tetragonal NiCr2O4; r2SCAN+U; bulk modulus B 192 GPa; vs measured: bulk modulus = 183 GPa (powder, 300 K, synchrotron XRD in helium-loaded diamond-anvil cell)